Calculated properties

Crystal; Symmetry; System; experimental value; Method; Volume per atom [A^3/atom]
Y3In2Al; P4/mmm; -; -; r²SCAN; 25.4
TiTaSb; I4/mmm, no. 139; -; -; rev-vdW-DF2; 19.4
Fe3Co2; Fmmm, no. 69; -; -; PET-OMat-S (machine-learned potential); 11.4
Y2S2Se; Immm, no. 71; -; -; LDA; 25.9
CdHg5S2Se4; P1, no. 1; -0.5% (001) biaxial strain; -; GGA-PBEsol; 27.4
AuIn3As2Te2; P-4m2, no. 115; -; -; GGA-PBEsol; 30.4
TeO3; P6322, no. 182; -; TeO3 (R-3c): volume = 11.35 Å³/atom (diffraction); WC; 10.9
AgGaTe2; C2, no. 5; -; AgGaTe2 (I-42d): volume = 29.51 Å³/atom (diffraction); BEEF-vdW; 32.6